Calculated properties

r²SCAN gives ScCoC2 (scandium cobalt carbide) (Amm2) a magnetic moment of 0.0 Bohr magnetons per atom.
HSE predicts that AsPO4 (P1) has a magnetic moment of 0.0 Bohr magnetons per atom.
r2SCAN+rVV10 gives Rb2NiCl6 (rubidium nickel chloride) (I4/mmm) a calculated Kane energy at the minimum direct band gap of 3.05 eV and a calculated optical absorption edge minus bandgap of 0.08 eV.
Experiment gives CoAs3 (Im-3) a thermal conductivity of 14.5 W/(m K) (skutterudite, polycrystal, 298 K). Boltzmann equation in r2SCAN predicts that skutterudite CoAs3 (Im-3) has an isotropic average of the lattice thermal conductivity at 300 K at the r2SCAN level of 23.5 W/mK.
at 0 K, r2SCAN gives TlBi3O4I2 (Amm2) a max. clamped EO coefficient rij of 10.79 pm/V, a n³r^S in the optimum orientation of 161.5 pm/V and a maximum clamped n³r/ε (ε along the applied field) of 4.55 pm/V.
r²SCAN gives Bi2MoO6 (Aea2) an electronic part of the relative permittivity (εel) of 5.97.
r2SCAN+rVV10 predicts that LaHI2 (R3m) has a hole effective mass in the heaviest direction of 2.14 m0, an energy separation between the highest and second-highest valence bands at the VBM k-point of 0.40 eV, a closest approach in energy of the next band to the lowest conduction band in the vicinity of the CBM of 0.33 eV, a minimum VB1–VB2 splitting over states near the VBM of 0.30 eV, a splitting between the spin-up and spin-down conduction band minima of 0.00 eV and a magnitude of the exchange splitting of the valence band edge of 0.00 eV.
phonons alone in PBEsol, at 300 K predicts that Sr2AgGaI (strontium silver gallium iodide) (R3m) has an electron mean free path λ (300 K) of 5.8 nm.
r²SCAN gives CaNiC (calcium nickel carbide) (P4/mmm) (remark: the magnetic order is undecided) a maximum local magnetic moment of 0.33 Bohr magnetons, a net magnetization of 0.00 T, a Fermi-level spin polarization magnitude of 0.0 % and a ferromagnetic stabilization energy relative to the lowest competing magnetic order of -3 meV per magnetic atom.
r²SCAN gives CsBrF4 (Immm) a V/N of 20 Å3/atom.
r²SCAN gives LiMgPd2Sb2 (P-4m2) (anion: Sb) a hydrolysis reaction energy ΔE for SbH3 generation of -1.48 eV per H₂O.
GGA-PBE gives CsNa2HSe2 (I4mm) an enthalpy of formation of -0.9 eV/atom.
In the lab, TiO2 (phase not stated) shows a refractive index of 2.7. In the lab, TiO2 (rutile, P42/mnm) shows a size of the birefringence of 0.279 (single crystal, at 650 nm). r2SCAN, of the electrons alone, at long wavelengths predicts that TiO2 (titanium oxide) (Pmmn) has a double refraction of 0.723 and an index of refraction of 2.332.
phonons at Γ and the response to a field (r2SCAN+rVV10) gives Ca2PoI2 (R-3m) (temperature: 300, bands: hse06, carriers: holes, doping: 19) a static dielectric constant used in AMSET of 7.3 and a ħω_po of 26 meV.
Experiment gives PdH (Fm-3m) a superconducting temperature of 8.8 K. anisotropic Eliashberg theory in r2SCAN predicts that PdH (palladium hydride) (R3m) has an anisotropic Eliashberg Tc (r2SCAN) of 32.5 K.
a calculation of effective masses (r2SCAN on HSE06's structure, without spin-orbit coupling) predicts that RbYO2 (rubidium yttrium oxide) (P63/mmc) has a ⟨mh*⟩ of 3.95 m0, an electron DOS mass of 1.43 m0, a m*e along the lightest axis of 0.63 m0, an electron effective mass in the heaviest direction of 0.68 m0, an energy of the next band above the CBM at the same k-point, relative to the CBM of 0.95 eV and a hole density-of-states effective mass of 11.47 m0.